formula; symmetry; case; functional; remark; V/N [Å^3/atom]; measured
Hf4Al; I4/m, #87; -; HSE06 hybrid DFT; -; 21.3; -
CuPt-ordered InAlP2; -; -; HSE06 hybrid DFT; -; 22.9; -
Pt6Zn2N; P4/mmm; -; GGA-PBEsol; -; 14.2; -
Ti3Nb3Pt2; Pmm2; -; r2SCAN+D3(BJ)-ATM; -; 16.4; -
Y3LuAg2O4; Amm2, #38; -; MACE-MPA-0 (machine-learned potential); -; 18.4; -
SnTiPtSe6; R3, #146; -; rVV10; -; 24.2; -
Cs4SiCN4; C2/m, #12; -; r2SCAN meta-GGA; -; 26.6; -
InCrO2; R-3m, #166; +1.5% (11-20) biaxial strain; GGA-PBEsol; -; 12.9; -
GaAl4N5; I-4, #82; -; r2SCAN meta-GGA; -; 10.6; -
KAlS2; R-3m, #166; -; PET-OMAD-S (machine-learned potential); -; 20.1; -
CsKCaBrI3; Imm2; -; HISS; -; 46.4; -
SrCaMg2; C2/m, #12; -; SevenNet-0 (machine-learned potential); -; 34.1; -
Zr3HfSi4; Pm, #6; -; HSE06 hybrid DFT; -; 17.4; -
Zr3TiO; Pm-3m, #221; -; DFT-LDA; -; 16.8; -
CoSi2Al6; P-62m; -; r2SCAN meta-GGA; -; 15.1; -
Sc4C2SSe; P-6m2, #187; -; r2SCAN meta-GGA; -; 15.9; -
NaVI3; P63/mmc; -; B3LYP; not the ground state; 40.8; -
SrAg2O2; I41/amd, #141; -; BEEF-vdW; -; 17.9; -
CdI2-type HfSe2; -; uniaxial strain ε = +0.8% along [1-100]; rVV10; -; 25.9; -
wurtzite-stannite Cu2CdSiS4; -; pressure: 10 GPa; HSE06 hybrid DFT; -; 17.5; Cu2CdSiS4 (Pmn21) at ambient pressure: volume 19.24 Å³/atom (diffraction)
ZrHfRu2; P4/mmm, #123; -; r2SCAN+SOC; -; 17.1; -
FeB2; P6/mmm, #191; -; optB88-vdW; -; 7.4; volume 8.12 Å³/atom (diffraction)
TiRuAl5; P4/mmm, #123; -; GGA-PBEsol; -; 15.9; -
NiAuBi3; P21/m, #11; -; MACE-MPA-0 (machine-learned potential); -; 25.6; -
Al4AsSb3; P-4m2, #115; uniaxial strain ε = +2% along [100]; TPSS; -; 28.4; -
Au2HgGeTe4; I-42m; -1% uniaxial strain along [100]; GGA-PBEsol; -; 30.9; -
Ni2AuZn3; P4/mmm, #123; -; r2SCAN meta-GGA; -; 13.0; -
NbSiBi; P4/nmm, #129; -; MS1; -; 19.3; -
CaMgZnAl; F-43m, #216; pressure: 4.5 GPa; r2SCAN meta-GGA; -; 19.4; -
wurtzite ZnSe; -; -; Stillinger-Weber (force field); -; 22.8; volume 22.39 Å³/atom (diffraction)
LaIrGa3; I4mm; -; HSE06 hybrid DFT; -; 20.0; -
D019 MoIr3; -; +2.4% (11-20) biaxial strain; HSE06 hybrid DFT; -; 14.6; unstrained MoIr3 (P63/mmc): volume 14.29 Å³/atom (diffraction)